Simulation summary

compound & space group & functional & remark & formation energy [eV per atom] & experiment \\
\hline
CaMgZn$_2$Ga intermetallic & I$\bar{4}$m2 & r2SCAN meta-GGA & - & -0.3 & - \\
cesium lithium selenide CsLiSe & P4/nmm & rev-vdW-DF2 & - & -1.3 & - \\
Cd$_2$Hg$_3$STe$_4$ & R3m & r2SCAN+rVV10 & doubtful: it includes the strain energy of another functional's geometry & -0.3 & - \\
sinoite (Si$_2$N$_2$O) & - & BLYP & doubtful: it includes the strain energy of another functional's geometry & -1.6 & formation enthalpy -925 kJ/mol (sinoite, 298.15 K) \\
Rb2K2CdBi2 & R-3m & r2SCAN meta-GGA & - & -0.5 & - \\
magnesium iridium phosphide Mg$_2$Ir$_2$P & P4/mbm & r2SCAN meta-GGA & - & -0.5 & - \\
T2-MgAl$_2$C$_2$ & - & LAK & - & -0.2 & - \\
Hf2AlO & P63/mmc & MACE-MPA-0 (machine-learned potential) & - & -1.3 & - \\
PdP$_2$O$_6$ & Pmna & WC & doubtful: it includes the strain energy of another functional's geometry & -1.7 & - \\
As$_5$P$_3$ & P1 & vdW-DF2 & - & 0.0 & - \\
HfPt & Pmma & r2SCAN meta-GGA & - & -1.1 & HfPt (Cmcm): formation enthalpy -226 kJ/mol (experimental value quoted from Gachon et al.) \\
zinc cadmium telluride Zn$_2$CdTe$_3$ & Cmc2$_1$ & r2SCAN+D3(BJ)-ATM & - & -0.5 & - \\
hafnium vanadium oxide HfVO$_4$ & I4$_1$md & DFT (PBEsol) & - & -2.9 & - \\
V$_2$Cu$_3$Zn intermetallic & P4/mmm & HSE06 hybrid DFT & doubtful: it includes the strain energy of another functional's geometry & 0.1 & - \\
NbRh$_2$Zn intermetallic & I4/mmm & DFT (PBEsol) & - & -0.5 & - \\
indium bismuth tantalum oxide InBiTa$_2$O$_8$ & P$\bar{1}$ & HSE06 hybrid DFT & - & -2.3 & - \\